Calculated properties

rigid-ion Morse (force field) gives magnesium oxide (P3m1, trigonal) (remark: without LO-TO splitting) a top zone-centre optical mode of 698 1/cm. In the lab, MgO (rocksalt, Fm-3m) shows a highest zone-centre phonon of 396 cm⁻¹ (single crystal, 300 K, infrared spectroscopic ellipsometry).

PET-OMat-S (machine-learned potential) predicts that silver indium gallium antimonide (Ag$_4$InGa$_3$Sb$_4$) (Pm, monoclinic) (remark: without LO-TO splitting) has a top zone-centre optical mode of 164 1/cm.

PBEsol gives the Ta-W compound TaW$_3$ (Immm, orthorhombic) (remark: without LO-TO splitting) a top zone-centre optical mode of 217 1/cm.

HSE06 predicts that BiTeF (R-3m) (remark: without LO-TO splitting) has a top zone-centre optical mode of 375 1/cm.

PET-OMAD-S (machine-learned potential) predicts that RhAsSe (P2$_1$3, cubic) (remark: without LO-TO splitting) has a top zone-centre optical mode of 264 1/cm.

PET-OMAD-S (machine-learned potential) predicts that CdSnAs2 (P-4m2) (remark: without LO-TO splitting) has a top zone-centre optical mode of 221 1/cm.

r²SCAN predicts that In$_2$Ga$_2$N$_3$As (Pmm2, orthorhombic) (remark: without LO-TO splitting) has a top zone-centre optical mode of 558 1/cm.

r2SCAN+rVV10 gives ZrSn2S2Se4 (P-3m1) (remark: without LO-TO splitting) a top zone-centre optical mode of 327 1/cm.

PBEsol gives the Lu-Ni-Sn compound LuNi$_4$Sn (Cmmm, orthorhombic) (remark: without LO-TO splitting) a top zone-centre optical mode of 336 1/cm.

PBEsol gives the Y-Ni-Al compound YNi$_2$Al (P4/mmm, tetragonal) (remark: without LO-TO splitting) a top zone-centre optical mode of 292 1/cm.

MACE-MPA-0 (machine-learned potential) predicts that tin lead silicide (Sn$_2$PbSi) (I-42d, tetragonal) (under uniaxial strain of -2% in the [110] direction) (remark: without LO-TO splitting) has a top zone-centre optical mode of 244 1/cm.

PET-MAD-S 1.6 (machine-learned potential) gives rubidium iridium sulfide (RbIrS$_2$) (P-3m1, trigonal) (remark: without LO-TO splitting) a top zone-centre optical mode of 325 1/cm.